Calculated properties

LuIn3 (Pm-3m) by MACE-MPA-0 (machine-learned potential) -> average volume per atom 24.3 Å^3/atom; vs experiment: volume 23.59 Å³/atom (diffraction)
Bi2Sb2Se3Te3 (Cm), sheet, 2 layers by LDA (remark: doubtful) -> E_vac − E_VBM 5.39 eV
AlGa3PAs2Sb (Cm) by PBE -> crystal density 4.574 g/cm^3, nearest-neighbor distance averaged over all atoms 2.472 Å, unit cell dimension a 8.216 Å, lattice constant b 8.209 Å, c 5.799 Å, interaxial angle β in the conventional cell 90.03 degrees
wolframite-type scandium tantalate (0 0 1), 10.3 Å film by PBE -> γ_surf 1.25 J m⁻²
BiSbTe3 (R3m), sheet, 2 layers by PET-MAD-S 1.6+D3(BJ) (machine-learned potential) -> energy of cleavage 0.35 J m⁻²
TaP (P63/mmc) by PBEsol -> mean density of states in a window of roughly ±0.4 eV centred on EF 0.337 states/eV per atom
face-centered cubic gold by RPBE -> mean density of states in a window of roughly ±0.4 eV centred on EF 0.283 states/eV per atom, ħω_p (directional average) 9.192 eV, direction-averaged ρλ 8.385 10⁻¹⁶ Ω m²; vs experiment: plasma energy 8.45 eV (Drude fit to optical data)
ScHF2 (P4/mmm), O substituting for F, 12.5% O by PBEsol -> unit cell dimension a 3.993 Å, c 3.843 Å, doped-site bond distance d_avg, averaged over the 2 nearest neighbours 1.921 Å, per-atom volume change ΔV/V0 -0.712 %